First-principles data

Q: What does HSE06 give for Li3FeN2 (Ibam)?
A: The volume is 9.3 Å³/atom.

Q: What does r2SCAN give for InTaO₂ (R3̄, No. 148)?
A: The volume is 17.2 Å³/atom.

Q: What does r2SCAN+rVV10 give for YAu3S3 (P2/c)?
A: The volume is 23.8 Å³/atom.

Q: What does HSE06 give for CsCoFeO4 (Cm)?
A: The volume is 19.9 Å³/atom.

Q: What does r2SCAN give for RhRu₂O₆ (C2/m, No. 12)?
A: The volume is 10.4 Å³/atom.

Q: What does r2SCAN+U give for Sr₂YMnO₅ (Pmma, No. 51)?
A: The volume is 13.9 Å³/atom.

Task: estimate the r2SCAN+rVV10 result for CF₄ (I4̄2m, No. 121).
Answer: volume 12.1 Å³/atom
Experiment gives CF4 (C2/c) a volume of 13.28 Å³/atom (diffraction).

Task: estimate the r2SCAN+rVV10 result for MnNbS2 (R3m).
Answer: volume 15.8 Å³/atom

Task: estimate the r2SCAN+rVV10 result for Al2Te2S (P41).
Answer: volume 29.5 Å³/atom

Q: What does r2SCAN give for Y₅C₃P (Cm, No. 8)?
A: The volume is 20.6 Å³/atom.

Q: What does r2SCAN give for Mn₂GaSi (P4/mmm, No. 123)?
A: The volume is 13.1 Å³/atom.

Q: What does r2SCAN+rVV10 give for Ga₂AlSbTe₆ (P1, No. 1)?
A: The volume is 31.9 Å³/atom.

Q: What does r2SCAN give for Y₅N₄ (P3̄m1, No. 164)?
A: The volume is 16.8 Å³/atom.

Task: estimate the r2SCAN result for NiGe₂ (Cmce, No. 64) (spin-paired calculation).
Answer: volume 14.8 Å³/atom

Task: estimate the r2SCAN+rVV10 result for HfTiS6 (P-1).
Answer: volume 19.5 Å³/atom

Task: estimate the r2SCAN result for HfNb₂O₅ (P1̄, No. 2).
Answer: volume 13.8 Å³/atom